Formula & Symmetry & Case & Theory & Result & experimental value \\
\hline
Ti$_2$HfVGe$_4$Si$_4$ & C222, orthorhombic & - & GGA-PBE & energy of formation -0.41 eV/atom & - \\
CoNiCu (11$\bar{2}$0) & P3m1, trigonal & 3.7 Å thick layer & r²SCAN & density of states within about 0.2 eV of the Fermi level 0.681 states/eV per atom; spin polarisation near the Fermi level -57.69 %; largest spin moment on one atom 2.064 μB & - \\
CdO & Fm-3m & (001) surface, 20.9 Å film & WC & density of states within about 0.2 eV of the Fermi level 0.047 states/eV per atom & - \\
beta-cristobalite SiO$_2$ & I$\bar{4}$2d, tetragonal & gallium dopant on a silicon site (Ga$_{\mathrm{Si}}$), 1-in-8 doping, with +1% equibiaxial strain parallel to (001) & rSCAN & net spin moment of the cell 1 μB; largest spin moment on one atom 0.106 μB & - \\
Fe$_2$Co$_5$ & C2/m, monoclinic & - & MACE-MPA-0 (machine-learned potential) & energy of formation 0.03 eV/atom & - \\
ordered Ba$_{0.5}$Sr$_{0.5}$TiO$_3$ & R3m, rhombohedral & bismuth dopant on a titanium site (Bi$_{\mathrm{Ti}}$) (site 2 of 2), dopant: Bi, 25% & PBEsol+U & calculated widest gap near the Fermi level 1.609 eV; calculated gap between filled and empty levels 0.000 eV & Ba0.5Sr0.5TiO3 (alloy, Pm-3m): optical gap = 3.2 eV (film, spin-coated at 8000 rpm on Si(100), annealed 850 C, reflectance Tauc plot) \\
BeZnO2 & I-42d & - & SevenNet-0 (machine-learned potential) & volume 9.3 Å³/atom & - \\
Na$_2$LiSbO$_4$ (11$\bar{2}$0) & P$\bar{6}$m2, hexagonal & 9.0 Å thick layer & PBE+D3(BJ) & work function 4.65 eV & - \\
ferroelectric LiNbO$_3$ (11$\bar{2}$0) & - & 7.8 Å thick layer & GGA-PBE & electron affinity 4.12 eV & LiNbO3 (R3c): electron affinity = 1.5 eV \\
Os & P6$_3$/mmc, hexagonal & - & r²SCAN & density of states within about 0.2 eV of the Fermi level 0.572 states/eV per atom; mean Fermi velocity 8.226 10⁵ m/s & - \\
monoclinic ZrO2 & P21/c & (010) surface, 5.2 Å film & HSE06@PBE & calculated band gap 3.69 eV & bulk ZrO2 (P21/c): band gap = 5.5 eV \\
AlN & - & (11$\bar{2}$0) thin film, ~8 Å thick, outermost Al replaced by Ga & GGA-PBE & ionization energy 5.91 eV & - \\
ordered Sn$_{0.5}$Ge$_{0.5}$Te (110) & P4/mmm, tetragonal & 6.1 Å thick layer & r²SCAN & ionization energy 3.92 eV & - \\
Sc$_2$Te$_3$ & R$\bar{3}$m, rhombohedral & isolated sheet, N = 2 layers & PBE+D3(BJ) & cleavage energy 0.45 J/m2 & - \\
SnSi$_2$Ge$_3$ (100) & I$\bar{4}$m2, tetragonal & 8.1 Å thick hydrogen-passivated film & HSE & ionization energy 4.75 eV & - \\
ordered PtGe$_{0.5}$Si$_{0.5}$ (010) & P2$_1$/m, monoclinic & 7.3 Å thick layer & GGA-PBEsol & surface energy 1.53 J/m2 & - \\